Computed values

BaSrLa4Cd2O10 [I422] by HISS => calculated band gap 5.09 eV
MoPdNi$_2$Ge$_2$ [P4mm], -1% uniaxial strain along [001] by HSE06 hybrid DFT => calculated band gap 0.00 eV
cubic magnesium peroxide by HSE06 hybrid DFT => calculated band gap 6.56 eV; vs lab value: MgO2 (Pa-3): optical gap = 4.41 eV (nanostructure, UV-Vis absorption)
SnPS3 [R-3], -3% uniaxial strain along [11-20] by evGW0@PBEsol (remark: doubtful: the cells may differ in a second way, such as a distortion that only some of them made, so their differences needn't come from the stated change) => calculated band gap 2.12 eV
Ag$_2$Cu [P4/nmm] by HSE06 hybrid DFT => calculated band gap 0.00 eV
Mn$_3$ZnS$_2$Te$_2$ [Pm], +2.4% shear strain between [001] and [010] by HSE06 hybrid DFT => calculated band gap 2.15 eV
ordered RbSi$_{0.5}$Ge$_{0.5}$H$_3$ [Pm] by GW (G0W0@r2SCAN) => calculated band gap 4.24 eV
Zn4SeTe3 [Cmmm] by GAM => calculated band gap 0.00 eV
alpha-NaFeO2-type SrHfN2 [R-3m] by HSE06 hybrid DFT => calculated band gap 1.18 eV
Fr$_2$KBr$_3$ [P-3m1] by HSEsol => calculated band gap 4.90 eV
ordered Sc$_{0.5}$Al$_{0.5}$N [R3m], +3% uniaxial strain along [0001], other dimensions held by WC => calculated band gap 2.92 eV
ordered Sn$_{0.75}$Ge$_{0.25}$O$_2$ [R-3] by HISS => calculated band gap 4.16 eV
InAlS$_3$ [R3c], -4.5% uniaxial strain along [0001], other dimensions held by HSE06 hybrid DFT => calculated band gap 2.90 eV
NbPdSi [P-62m] by GGA-PBEsol => calculated band gap 0.00 eV
Ti$_3$WZn$_2$ [P4/mmm], on the lattice of Ti3WAl2 by HSE06 hybrid DFT => calculated band gap 0.00 eV
bismuth oxyselenide [I4/mmm] by HSE06 hybrid DFT => calculated band gap 1.13 eV
In$_5$NSb$_4$ [I-4] by HSE06 hybrid DFT => calculated band gap 0.00 eV
V$_3$C$_2$N [C2/m] by GGA-PBEsol (remark: doubtful: it relaxed to a cell whose proportions differ from the given one's by over 8%) => calculated band gap 0.00 eV
Sc$_4$As$_3$Se [Cmmm] by GGA-PBEsol => calculated band gap 0.00 eV
AgGaCl$_3$Br [P1] by GW (G0W0@HSE06) => calculated band gap 6.08 eV
TaZrMo$_2$P$_4$ [Pmm2] by GGA-PBEsol => calculated band gap 0.00 eV
NiAs-type titanium monoselenide, -1% biaxial strain in the (11-20) plane by r2SCAN meta-GGA => calculated band gap 0.00 eV
Zr$_3$As$_4$ [I-43d] by HSE06 hybrid DFT => calculated band gap 0.00 eV
Sc$_3$HfZn$_4$ [P4/mmm] by HSE06 hybrid DFT => calculated band gap 0.00 eV
CaGa$_2$S$_3$Se [P1] by r2SCANh => calculated band gap 4.05 eV
BaBiO2I [I4mm], +4.5% shear strain between [100] and [001] by M08-HX => calculated band gap 5.56 eV
ordered Mg$_{0.25}$Cd$_{0.75}$S$_{0.5}$Se$_{0.5}$ [R-3m] by GGA-PBEsol => calculated band gap 0.00 eV
SrPb$_3$S$_4$ [R-3m], +0.5% uniaxial strain along [1-100] by HSE06 hybrid DFT => calculated band gap 1.46 eV
ordered W$_{0.5}$Mo$_{0.5}$ [C2/m], on the lattice of TaMo by TASK => calculated band gap 0.00 eV
MnP-type ruthenium monophosphide by HSE06 hybrid DFT => calculated band gap 0.00 eV
K$_2$AuH$_5$ [I4mm] by CAM-B3LYP => calculated band gap 5.33 eV
Si$_4$GeC$_3$ [P-43m], +0.8% biaxial strain in the (001) plane by HSE03 => calculated band gap 0.00 eV